Simulation summary

Within r²SCANh, Ba3ThSe7 (space group Imm2) (on the r2SCAN+rVV10 structure) is found to have a calculated minimum direct band gap of 1.77 eV.

BiPS4 (bismuth tetrathiophosphate) (space group Ibca) was studied in SCAN, where its calculated minimum direct band gap equals 1.76 eV.

Within r²SCANh, NdScO3 (neodymium scandium oxide) (space group Pnma) (on the r2SCAN structure) (remark: 4f levels left out) is found to have a calculated minimum direct band gap of 5.86 eV. Experiment gives NdScO3 (Pnma) a band gap of 5.52 eV (film, ellipsometry).

Within G0W0@PBE, trigonal antimony(III) iodide (on the r2SCAN+rVV10 structure) is found to have a calculated minimum direct band gap of 2.87 eV. As measured, SbI3 (R-3) has a band gap of 2.2 eV.